First-principles data

When CoCuSn₂(10-10) [P-3m1] (13.8 Å thick layer) is calculated with r2SCAN, the E_vac − E_F is 4.3 eV.
When Fe₂CoNi(110) [Pmmm] (4.0 Å thick layer) is calculated with LDA, the E_vac − E_F is 4.9 eV.
When a (110) film of AlAs (about 8 Å thick, with N for the outermost As) is calculated with BLYP, the E_vac − E_F is 4.6 eV.
When an isolated sheet of graphite (carbon) [P6₃/mmc] (number of layers: 1) is calculated with LDA (remark: doubtful), the E_vac − E_F is 4.5 eV. As measured, C (graphene, P63/mmc) has a work function of 4.34 eV (monolayer, film).
We ran r2SCAN+rVV10 on an isolated sheet of TaWMo₂S₈ [Cm] (number of layers: 1) and found that its E_vac − E_F is 5.9 eV.
We ran LDA on an isolated sheet of MoSTe [P6₃mc] (layer count 3) (remark: doubtful) and found that its E_vac − E_F is 3.6 eV.
When MgAu₂TiGe₂(11-20) [R3m] (8.6 Å thick layer) is calculated with RPBE, the E_vac − E_F is 4.3 eV.
When B20 manganese monosilicide(001) (6.7 Å thick layer) is calculated with PBEsol, the E_vac − E_F is 4.4 eV.
We ran LDA on a (010) film of TaMo (about 9 Å thick ({110} on the underlying cubic axes), with Nb for the outermost Ta) and found that its E_vac − E_F is 4.3 eV.
We ran PBEsol on the (10-10) surface of ZnGeN2 [R-3m] (4.3 Å film) and found that its E_vac − E_F is 4.9 eV.
We ran LDA on a (010) film of Ti2SiGe (about 7 Å thick (on the ordered crystal's own axes)) and found that its E_vac − E_F is 4.2 eV.
We ran PBEsol on MoPt₂(001) [Immm] (8.3 Å thick layer) and found that its E_vac − E_F is 5.5 eV.
We ran r2SCAN on Ag₂Cu₂Al(110) [I4mm] (8.4 Å thick layer) and found that its E_vac − E_F is 4.6 eV.
When TiMoN₂(10-10) [P-3m1] (9.9 Å thick layer) is calculated with PBE, the E_vac − E_F is 4.2 eV.
We ran PBE on the (11-20) surface of TaNbC2 [R-3m] (9.5 Å film) and found that its E_vac − E_F is 3.9 eV.
We ran AM05 on the (100) surface of WMoSi4 [C2/m] (15.6 Å film) and found that its E_vac − E_F is 4.4 eV.